Calculated properties

Task: estimate the r²SCAN result for magnesium zinc oxide (Mg4Zn3O7) [R3m, #160].
Answer: cell volume per atom 9.5 A^3/atom

Task: estimate the PET-OMAD-S+D3(BJ) (machine-learned potential) result for Sb2S7 [P-1, #2].
Answer: cell volume per atom 22.6 A^3/atom

Task: estimate the r²SCAN result for Gd2CN2O2 [P-3m1, #164].
Answer: cell volume per atom 14.5 A^3/atom

Q: What does LDA give for cubic lanthanum titanium trioxide (at 16 GPa)?
A: The cell volume per atom is 10.9 A^3/atom.
Experiment gives LaTiO3 (Pm-3m) at ambient pressure a volume of 12.05 Å³/atom (diffraction).

Task: estimate the PET-OMAD-S (machine-learned potential) result for the Cu-Au-Al compound Cu2AuAl [P4/mmm, #123].
Answer: cell volume per atom 13.5 A^3/atom

Q: What does PBEsol give for Rb2MgHgF6 [Fm-3m]?
A: The cell volume per atom is 15.7 A^3/atom.

Task: estimate the EAM (force field) result for the Ta-Ti-Co compound TaTiCo2 [P4/mmm, #123].
Answer: cell volume per atom 14.1 A^3/atom

Q: What does PBEsol give for iron aluminum boride (Fe2AlB2) [Cmmm, #65] ([100] axis strained uniaxially by +2.4%)?
A: The cell volume per atom is 9.0 A^3/atom.
In experiments on unstrained Fe2AlB2 (Cmmm), the volume is 9.28 Å³/atom (diffraction).

Q: What does r²SCAN give for the Ti-Cr-Co compound TiCr2Co9 [P4/mmm, #123]?
A: The cell volume per atom is 10.5 A^3/atom.

Task: estimate the OFR2 result for Zr4BN3 [Pm-3m].
Answer: cell volume per atom 12.5 A^3/atom

Q: What does PBEsol give for ordered In2.5Ga0.5Se4 [I-4, #82]?
A: The cell volume per atom is 26.1 A^3/atom.

Task: estimate the r2SCAN+SOC result for the Lu-Ni-Ga compound LuNiGa5 [P4/mmm, #123] (+3% (001) biaxial strain).
Answer: cell volume per atom 17.2 A^3/atom

Task: estimate the HSE06 result for strontium iron niobate (Sr2FeNbO6) [C2/m, #12] (remark: not the ground state).
Answer: cell volume per atom 12.4 A^3/atom

Q: What does PBEsol give for the Y-Ru-Al-Sn compound YRu3AlSn [P63/mmc, #194]?
A: The cell volume per atom is 17.9 A^3/atom.

Q: What does rev-vdW-DF2 give for hafnium tin sulfide (HfSnS4) [C2/m, #12]?
A: The cell volume per atom is 22.7 A^3/atom.

Q: What does r²SCAN give for ordered Ba0.5Sr0.5Al2Te2Se2 [C222, #21]?
A: The cell volume per atom is 31.9 A^3/atom.

Task: estimate the PET-OMat-S (machine-learned potential) result for the Fe-Pt-Pd compound FePt2Pd [Pmmm, #47].
Answer: cell volume per atom 14.2 A^3/atom

Task: estimate the PBEsol result for barium platinum bismuth oxide (BaPtBiO6) [P-31c, #163].
Answer: cell volume per atom 16.3 A^3/atom

Q: What does MS1 give for L12 LaSn3 [Pm-3m]?
A: The cell volume per atom is 26.8 A^3/atom.
When it is measured, the volume is 27.17 Å³/atom (diffraction).

Q: What does r²SCAN give for the Ti-Ru-Ga compound Ti6RuGa2 [P-62m, #189]?
A: The cell volume per atom is 16.3 A^3/atom.

Q: What does SevenNet-0+D3(BJ) (machine-learned potential) give for C5H7Cl2N5 [Pnma, #62]?
A: The cell volume per atom is 10.7 A^3/atom.
In experiments on it, the volume is 10.73 Å³/atom (150 K, diffraction).

Q: What does PBEsol give for the Zr-Ta-Al compound ZrTa3Al2 [Fmm2, #42]?
A: The cell volume per atom is 17.6 A^3/atom.

Q: What does SevenNet-l3i5+D3(BJ) (machine-learned potential) give for gallium aluminum phosphide (Ga2Al5P7) [R3m, #160] ([11-20] axis strained uniaxially by +2%)?
A: The cell volume per atom is 20.3 A^3/atom.

Task: estimate the r²SCAN result for ordered LiTaSe0.5Te1.5 [P3m1, #156].
Answer: cell volume per atom 21.6 A^3/atom

Task: estimate the r²SCAN result for cobalt(II) sulfide (CoS) [P42/mmc, #131].
Answer: cell volume per atom 14.7 A^3/atom
In the lab, CoS (P63/mmc) shows a volume of 12.66 Å³/atom (diffraction).

Q: What does PBEsol give for Y2SnGeO7 [Cm, #8]?
A: The cell volume per atom is 14.8 A^3/atom.

Task: estimate the LDA result for PbCdSe2 [P3m1].
Answer: cell volume per atom 31.8 A^3/atom

Task: estimate the MACE-MPA-0 (machine-learned potential) result for potassium scandium ruthenium oxide (KScRu2O6) [P4/mmm, #123] (at 3 GPa).
Answer: cell volume per atom 11.9 A^3/atom

Q: What does rVV10 give for C7H5P [Pc, #7] ([010] axis strained uniaxially by +1%)?
A: The cell volume per atom is 11.9 A^3/atom.

Task: estimate the r²SCAN result for ordered Ba0.25Ca0.75MgPH [I4mm, #107].
Answer: cell volume per atom 18.7 A^3/atom

Q: What does r²SCAN give for Hg2Be3S4Se [I-4m2, #119]?
A: The cell volume per atom is 19.1 A^3/atom.

Q: What does MACE-MPA-0 (machine-learned potential) give for In5GaP4Sb2 [Pmm2] (-1.6% biaxial strain in the (010) plane)?
A: The cell volume per atom is 28.0 A^3/atom.